1. Li₂RhAl [F4̄3m], ε_[110] = +2.4%, uniaxial: r²SCAN mean atomic volume 13.4 A^3/atom [experiment: unstrained Li2RhAl (F-43m): volume = 13.57 Å³/atom (diffraction)]
2. In₂Al₂N₃P [Pm]: MACE-MPA-0 (machine-learned potential) mean atomic volume 15.1 A^3/atom
3. GaAlN₂ [P3m1]: GGA-PBE mean atomic volume 11.2 A^3/atom
4. HfZrO₄ [Pc], under biaxial strain of -2.4% in the (001) plane: CHGNet 0.3.0 (machine-learned potential) mean atomic volume 11.2 A^3/atom